DFT results

crystal & symmetry & experimental value & method & formation energy [eV per atom] \\
\hline
Zr36IrAl17C18 & Amm2 & - & r2SCAN & -0.74 \\
Mg$_2$Zn & Fddd, orthorhombic & - & r2SCAN & -0.08 \\
LuOsAl & Pnma & - & r2SCAN & -0.51 \\
PdP$_2$ (palladium diphosphide) & C2/c, monoclinic & - & r2SCAN & -0.50 \\
Li$_3$TaSe$_4$ & C2/c, monoclinic & - & r2SCAN+rVV10 & -1.18 \\
Pt$_{17}$Te$_{31}$ & P3m1, trigonal & - & r2SCAN+rVV10 & -0.40 \\
Li$_2$Ag$_4$Mg$_3$Cd$_3$F$_{18}$ & P4/mbm, tetragonal & - & r2SCAN+rVV10 & -2.65 \\
Nb3Sn & P4/mmm & NbSn0.3333 (alloy, Pm-3n): formation enthalpy -21.59 kJ/mol (298 K, Knudsen effusion mass spectrometry at high temperature) & r2SCAN & -0.08 \\
Ti$_2$ON$_2$ & P1, triclinic & - & r2SCAN & -2.13 \\
LaLuO$_2$ & R-3m, rhombohedral & - & r2SCAN & -3.12 \\
Zr3Ga2Ge3Te & Pmmn & - & r2SCAN & -0.69 \\
OsAs$_4$ & P2$_1$/c, monoclinic & - & r2SCAN+rVV10 & -0.10 \\
ScGeTe3 & P21/m & - & r2SCAN+rVV10 & -0.68 \\
ZrCl$_3$ (zirconium trichloride) & C2/m, monoclinic & ZrCl3 (phase not stated): formation enthalpy -178.6 kcal/mol (298 K) & r2SCAN+rVV10 & -2.11 \\
Li$_3$Ti$_5$Ir$_3$Pt$_2$Sn$_5$ & I-4m2, tetragonal & - & r2SCAN+rVV10 & -0.81 \\
Bi$_2$Te$_3$ (bismuth telluride) & R-3m, rhombohedral & formation enthalpy -0.16 eV/atom (298 K) & r2SCAN+rVV10 & -0.24 \\
CeCoC2 & Amm2 & - & r2SCAN & -0.32 \\
WPt$_3$ & C2/m, monoclinic & - & r2SCAN & -0.28 \\
Ba3PbN & Pm-3m & - & r2SCAN & -0.67 \\
CrGeTe$_3$ (chromium germanium telluride) & R-3, rhombohedral & - & r2SCAN+rVV10 & -0.30 \\
ZnIn$_{15}$O$_{24}$ & R-3, rhombohedral & - & r2SCAN & -1.78 \\
ZnSn$_3$O$_7$ & P-1, triclinic & - & r2SCAN & -1.76 \\
Ca$_4$P$_2$S & Cmmm, orthorhombic & - & r2SCAN & -1.47 \\
BaCoO$_2$ & Cmmm, orthorhombic & - & r2SCAN+U & -2.00 \\
Re$_2$Pt$_4$N & P6$_3$/mmc, hexagonal & - & r2SCAN & 0.03 \\
Sc$_2$WO$_6$ & Pbcn, orthorhombic & - & r2SCAN+U & -3.21 \\
Be$_4$HgPo$_3$Te$_2$ & P1, triclinic & - & r2SCAN & -0.21 \\
K2Sr3Ti4O11F2 & I4/mmm & - & r2SCAN+rVV10 & -3.41 \\
SnSb$_2$Te$_4$ & R-3m, rhombohedral & formation enthalpy -140.4 kJ/mol (298 K, EMF) & r2SCAN+rVV10 & -0.18 \\
CuAl$_2$O$_3$(OH) & Pmn2$_1$, orthorhombic & - & r2SCAN+D4 & -2.41 \\
Zr$_2$N & P4$_2$/mnm, tetragonal & - & r2SCAN & -1.38 \\
Cu$_5$Si (pentacopper silicide) & C2/m, monoclinic & - & r2SCAN & -0.03 \\